First-principles data

PW91 run on HfTi2 in P-6m2, (11-20) surface plane, 7.0 Å film (remark: doubtful: it includes the strain energy of another functional's geometry) finished: surface energy = 2.10 J/m2
PBEsol run on W3Re in R-3m finished: calculated band gap = 0.00 eV [observed: W3Re (A15, Pm-3n): band gap = 0 eV (a metal, no gap)]
PBEsol+D3(BJ) run on LiBiBr4 in C2/m, sheet, 2 layers finished: calculated smallest direct gap = 2.538 eV
PBE run on MnFeGaBi in Pmn2_1, (100) surface plane, 4.1 Å film finished: density of states within about 0.2 eV of the Fermi level = 0.950 states/eV per atom, spin polarisation near the Fermi level = -1.32 %, largest spin moment on one atom = 3.420 μB
WC run on TaSiC2 in R3m, phosphorus on the silicon site, 1 in 7 finished: density of states within about 0.4 eV of the Fermi level = 0.377 states/eV per atom
PBEsol+U run on PbGeTi2O6 in I4mm finished: electron effective mass = 0.38 m_e
r²SCAN+D3(BJ) run on lithium oxide (Li2O) in R-3m, cadmium on the lithium site, under +1.6% of biaxial strain in the (111) plane, 1 in 16 finished: net spin moment of the cell = 0.969 μB, largest spin moment on one atom = 0.165 μB
SevenNet-l3i5 (machine-learned potential) run on CoPdGe2 in P2_1, (100) surface plane, 14.3 Å film finished: surface energy = 0.82 J/m2
PBE run on Mg2Zn3O5 in R3m, nitrogen on the oxygen site (site 4 of 5), 6.67% N finished: net spin moment of the cell = 0.997 μB, largest spin moment on one atom = 0.465 μB
SevenNet-0+D3(BJ) (machine-learned potential) run on ilmenite-type LiNbO3 in R-3, neutral Nb-on-Li antisite, 40-atom cell, from the pure elements finished: formation energy = 1.86 eV
HSE06 run on calcium plumbate (Ca2PbO4) in Pbam, neutral calcium vacancy defect, 28-atom cell finished: calculated widest gap near the Fermi level = 1.320 eV, calculated gap between filled and empty levels = 0.628 eV, net spin moment of the cell = 2 μB, largest spin moment on one atom = 0.666 μB [observed: undoped Ca2PbO4 (orthorhombic, Pbam): band gap = 2.94 eV (powder)]
PET-MAD-S 1.6 (machine-learned potential) run on B3 magnesium oxide finished: highest zone-centre vibration of the computed cell = 539.4 cm⁻¹